Simulation summary

[r2SCAN meta-GGA] rhombohedral Tl2PbGeBr6 (space group R3): static εr = 23
[WC] tetragonal LaSc2Ga3 (space group P4/mmm), -1.6% isotropic strain within the (001) plane: density of electronic states g(E) within roughly 0.2 eV on either side of the Fermi level = 0.519 states/eV per atom
[DFT (PBEsol)] orthorhombic Ba2Au (space group Cmce) (remark: without LO-TO splitting): ω_max(Γ) = 91 cm-1
[r2SCAN meta-GGA] ZrRuFeSn (space group F-43m) (remark: without LO-TO splitting): ω_max(Γ) = 230 cm-1
[DFT (PBEsol)] triclinic AuInSe2 (space group P1): orientationally averaged effective hole mass (harmonic average) = 0.927 m0, G_Hill = 10.38 GPa, Hill Young's modulus EH = 27.26 GPa, highest zone-center phonon frequency of the computed cell = 234.5 cm-1, VRH Poisson's ratio = 0.313, vL (polycrystal) = 2.239 km s⁻¹
[r²SCAN+SOC] trigonal Ga2AlBSb4 (space group P3m1), +2% (0001) biaxial strain, out-of-plane dimension fixed: density of electronic states g(E) within roughly 0.2 eV on either side of the Fermi level = 0.038 states/eV per atom, elastic strain energy = 9.082 meV atom⁻¹, average in-plane stress (tensile positive) = 2.638 GPa
[r²SCAN+SOC] Ba2ZrNbO6 (space group Fm-3m): density of electronic states g(E) within roughly 0.2 eV on either side of the Fermi level = 0.221 states/eV per atom
[PBEsol+DMFT] hexagonal CaRhAs (space group P-6m2): maximum long-time d-shell magnetic moment in the paramagnetic phase = 0.093 Bohr magnetons, maximum instantaneous local moment of a d shell = 1.124 Bohr magnetons, quasiparticle mass enhancement 1/Z = 1.103
[r2SCAN meta-GGA] trigonal AlInWO6 (space group P312), -1% isotropic strain within the (10-10) plane: lattice parameter c = 4.320 angstrom, ρ = 7.498 g/cm³, mean nearest-neighbour (NN) spacing = 1.938 angstrom, distance from oxygen to the closest atom in its first coordination shell = 1.907 angstrom, distance from O to its farthest first-shell neighbor = 2.133 angstrom, out-of-plane strain normal to (10-10) = 0.806 %
[DFT (PBEsol)] tetragonal Hf5Cu (space group P4/mmm): V/N = 20 A^3/atom
[DFT (PBEsol)] rhombohedral ordered In0.8Ga0.2P0.2As0.8 (space group R3m): V/N = 27 A^3/atom
[BEEF-vdW] Ga2BiAsO8 (space group Cmmm) (remark: doubtful: differences from other cells or methods may come from unequal k-meshes, smearings or other settings; without LO-TO splitting): ω_max(Γ) = 710 cm-1
[HSE06 hybrid DFT] cubic TaRuAs (space group F-43m): calculated smallest direct gap = 1.760 eV
[DFT (PBEsol)] tetragonal ordered Zr0.5Ti1.5Ta (space group P4/mmm): enthalpy of formation = 0.1 eV/atom
[PET-MAD-S 1.6+D3(BJ) (machine-learned potential)] trigonal ZrSn2S3Se3 (space group P3m1), +0.75% uniaxial strain parallel to [11-20]: lowest zone-centre optic mode frequency (negative when imaginary) = 21.98 cm-1
[DFT (PBEsol)] tetragonal VTa2W3 (space group P4/mmm) (remark: without LO-TO splitting): ω_max(Γ) = 300 cm-1
[PET-MAD-S 1.6 (machine-learned potential)] cubic SrSnF6 (space group Fm-3m): enthalpy of formation = -3.3 eV/atom
[BEEF-vdW] orthorhombic ordered HfSe0.5S0.5 (space group Imma): lowest zone-centre optic mode frequency (negative when imaginary) = -83.94 cm-1
[MACE-MPA-0 (machine-learned potential)] orthorhombic GePtO4 (space group Cmmm): bulk elastic modulus = 177 GPa
[r²SCAN+D3(BJ)] 1T-platinum disulphide (space group P-3m1): V/N = 19 A^3/atom [expt.: volume 18.26 Å³/atom (diffraction)]
[DFT (PBEsol)] trigonal ordered Pb2SnSe0.5Te2.5 (space group P3m1) (remark: doubtful: the gap is so narrow that the bands may be inverted): electron effective mass = 0.11 m0
[r²SCAN+SOC] Sn4AsBr5 (space group C2/m): calculated electronic band gap = 0.6 eV
[DFT-LDA] Ba2ZrTiO6 (space group Fm-3m): calculated smallest direct gap = 2.154 eV
[r2SCAN meta-GGA] cubic Mg2NiAu (space group Fm-3m), at the lattice parameters of Mg2NiCu: mean nearest-neighbour (NN) spacing = 2.653 angstrom, avg. NN distance at the Au site (8 neighbors) = 2.653 angstrom